DFT results

With PET-MAD-S 1.6 (machine-learned potential), we obtain for trigonal Ga$_{2}$NAs (P3m1) a mean atomic volume of 16.7 Å^3/atom. With r2SCAN+D3(BJ), we obtain for rhombohedral Li$_{2}$TeBr$_{6}$ (R$\bar{3}$) a mean atomic volume of 27.4 Å^3/atom. Calculations on orthorhombic Ca$_{2}$CdTe$_{2}$S (Immm) with WC yield a mean atomic volume of 27.5 Å^3/atom. With PBEsol, we obtain for monoclinic Pb$_{3}$Zn$_{2}$S$_{2}$Te$_{3}$ (Cm) a mean atomic volume of 29.6 Å^3/atom. Calculations on tetragonal LaScAs (lanthanum scandium arsenide) (P4/nmm) with LDA yield a mean atomic volume of 23.3 Å^3/atom. With PET-OMat-S+D3(BJ) (machine-learned potential), we obtain for alpha-CdP$_{2}$ a mean atomic volume of 23.0 Å^3/atom. In experiments on CdP2 (Pna21), the volume is 23.07 Å³/atom (diffraction). With HSE06, we obtain for monoclinic Ag$_{2}$GeS$_{3}$ (Cc) (biaxially strained by +0.5% in the (010) plane) a mean atomic volume of 22.7 Å^3/atom. In experiments on unstrained Ag2GeS3 (Cmc21), the volume is 22.06 Å³/atom (diffraction). Calculations on tetragonal In$_{4}$BiSb$_{3}$ (indium bismuth antimonide) (I4mm) with r²SCAN yield a mean atomic volume of 30.5 Å^3/atom.